First-principles data

SnZrHf<sub>2</sub>Se<sub>8</sub> (P3m1, no. 156) | r2SCAN+SOC | calculated electronic band gap 0.51 eV
IrMoTaTi (F-43m, no. 216) | PBEsol | calculated electronic band gap 0.00 eV
BaTiN₂ (P4/nmm), using the BaHfN₂ cell parameters | HSE06 | calculated electronic band gap 1.79 eV
rhombohedral Bi (R-3m, no. 166), +1.5% uniaxial strain along [1-100] | HSE06 | calculated electronic band gap 0.00 eV; vs experimental value: unstrained Bi (R-3m): smallest direct gap = 0.01 eV (0 K, L-point gap of a semimetal, indirect band overlap)
HfSnGe2O8 (I-4) | r2SCAN | calculated electronic band gap 3.17 eV
SrMgAl4 (P6/mmm) | rVV10 | calculated electronic band gap 0.00 eV
Cd<sub>2</sub>Hg<sub>2</sub>MgS<sub>5</sub> (Imm2, no. 44) | r2SCAN+SOC | calculated electronic band gap 0.95 eV
Sr2PbSnO6 (P21/c), at 12 GPa | HSE12 | calculated electronic band gap 3.36 eV
MgRbSbI<sub>6</sub> (P312, no. 149) | HSE06 | calculated electronic band gap 3.18 eV
TeS2 (C2), +2.25% shear strain between [001] and [010] | HSE06+D3 | calculated electronic band gap 2.14 eV
Ca4H6BrCl (C2/m) | BEEF-vdW | calculated electronic band gap 2.00 eV
t-ZrO<sub>2</sub>, +1% uniaxial strain along [100] | PBEsol | calculated electronic band gap 3.94 eV; vs experimental value: unstrained ZrO2 (tetragonal, P42/nmc): band gap = 5.8 eV
Al<sub>9</sub>CuRu<sub>2</sub> (P-3m1, no. 164) | WC | calculated electronic band gap 0.00 eV
fluorite-type SrCl2 (Fm-3m), -1.6% uniaxial strain along [110] | evGW0@r2SCAN | calculated electronic band gap 8.21 eV; vs experimental value: unstrained SrCl2 (Fm-3m): band gap = 7.5 eV (Cl K and L2)
SnCeO<sub>4</sub> (P4/mmm, no. 123), -4.5% biaxial strain in the (001) plane | HISS | calculated electronic band gap 2.92 eV
AgCuSrGeS<sub>3</sub>Se (P1, no. 1) | HISS (remark: doubtful: this method may have relaxed the cell to another structure than the given one) | calculated electronic band gap 2.38 eV
HgZn<sub>3</sub>Ca<sub>4</sub>As<sub>4</sub> (P1, no. 1) | HSE06 | calculated electronic band gap 0.89 eV
HgLaMg<sub>2</sub>P<sub>3</sub> (P6<sub>3</sub>/mmc, no. 194), -1.2% uniaxial strain along [11-20] | r2SCAN | calculated electronic band gap 0.00 eV
RbLaS₂ (R3m), using the CsLaS₂ cell parameters | r2SCANh | calculated electronic band gap 3.72 eV; vs experimental value: RbLaS2 (R-3m): band gap = 3.84 eV (doped, band edge in photoluminescence excitation)
ZrAg<sub>3</sub>KSe<sub>4</sub> (P-43m, no. 215), +1.6% uniaxial strain along [110] | LDA | calculated electronic band gap 0.89 eV
Bi<sub>3</sub>Sr<sub>6</sub>IBr<sub>2</sub> (C2/m, no. 12), +4.5% biaxial strain in the (001) plane | vdW-DF-cx | calculated electronic band gap 0.84 eV
AlB2P3 (P3m1) | GW (G0W0@r2SCAN) | calculated electronic band gap 1.11 eV
PbZrLa (P4/nmm, no. 129) | r2SCAN+SOC | calculated electronic band gap 0.00 eV
Li2NaInCl6 (R3), on the lattice of Li2AgInCl6 | HSE06 | calculated electronic band gap 5.14 eV